Crystal; Space group; Functional; Remark; Result; measured
MgNiO₃; P3̄1c; hybrid DFT (HSE06); -; calculated direct band gap 2.74 eV; -
AgInSn2Se2S4; I41/amd; DFT (r2SCAN); -; calculated direct band gap 1.20 eV; -
CsGaAlAsTe₂; P222₁; HSE06+D3; -; "calculated direct band gap 1.75 eV; calculated band gap with SOC 1.56 eV; density ρ 5.17 g/cm^3; energy above the convex hull of competing phases 55 meV atom⁻¹"; -
CsAsS₂; C2/m; hybrid DFT (HSE06); -; calculated direct band gap 1.86 eV; -
ZnGaAlO4; Imma; hybrid DFT (HSE06); -; "calculated direct band gap 5.18 eV; calculated band gap with SOC 5.10 eV"; -
SrBe4O5; C2; HSEsol; -; "calculated direct band gap 6.07 eV; density ρ 3.61 g/cm^3; energy above the convex hull of competing phases 25 meV atom⁻¹"; -
Mn₂Ga₂S₅; P3̄m1; hybrid DFT (HSE06); -; calculated direct band gap 1.79 eV; smallest direct gap = 1.92 eV (powder, diffuse reflectance)
Na2Ti2O5; Ima2; hybrid DFT (HSE06); -; calculated direct band gap 3.99 eV; -
Ge₁₁Si₆; R3̄m; hybrid DFT (HSE06); -; "calculated direct band gap 1.65 eV; calculated band gap with SOC 1.65 eV; density ρ 3.77 g/cm^3; energy above the convex hull of competing phases 52 meV atom⁻¹"; -
Zn3(BO3)2; P-1; hybrid DFT (HSE06); -; calculated direct band gap 5.02 eV; -
BaHf2SnS6; P21/m; hybrid DFT (HSE06); -; calculated direct band gap 1.52 eV; -
ZnBeF₄; P3₁21; hybrid DFT (HSE06); -; calculated direct band gap 8.07 eV; -
Ho₃CuSiSe₇; P6₃; hybrid DFT (HSE06); 4f levels left out; "calculated direct band gap 2.63 eV; calculated band gap with SOC 2.46 eV"; -
Ba₁₆O₁₅(O₂); I4/mmm; hybrid DFT (HSE06); -; calculated direct band gap 3.31 eV; -
ZnSc2GeS6; P21/c; hybrid DFT (HSE06); -; "calculated direct band gap 2.79 eV; calculated band gap with SOC 2.77 eV"; -
Ca₄SnSe₅; I4/m; hybrid DFT (HSE06); -; "calculated direct band gap 1.94 eV; calculated band gap with SOC 1.85 eV"; Sn0.2Ca0.8Se (alloy, Fm-3m): band gap = 2.0 eV (film)
Ag2O3; Fdd2; hybrid DFT (HSE06); -; "calculated direct band gap 1.96 eV; calculated band gap with SOC 1.71 eV"; -
Li₂Ga₂GeS₆; Fdd2; hybrid DFT (HSE06); -; "calculated direct band gap 3.81 eV; calculated band gap with SOC 3.76 eV; density ρ 2.87 g/cm^3; energy above the convex hull of competing phases 40 meV atom⁻¹"; band gap = 3.65 eV, band gap = 3.72 eV (orthorhombic, 80 K)
MoSeCl; P1̄; hybrid DFT (HSE06); -; "calculated direct band gap 1.50 eV; calculated band gap with SOC 1.44 eV"; -
CsSe₄S₅; P1̄; hybrid DFT (HSE06); -; calculated direct band gap 1.43 eV; -
PbCe2ThGe4O16; P1; hybrid DFT (HSE06); -; calculated direct band gap 2.73 eV; -
SrSi4O9; Ama2; hybrid DFT (HSE06); -; "calculated direct band gap 6.61 eV; density ρ 2.84 g/cm^3; energy above the convex hull of competing phases 47 meV atom⁻¹"; -
Cs₂K₂ZnIn₂As₄; Pccm; DFT (r2SCAN); -; calculated direct band gap 1.19 eV; -
Ba₂ZnAlF₉; Pnma; hybrid DFT (HSE06); -; calculated direct band gap 8.36 eV; -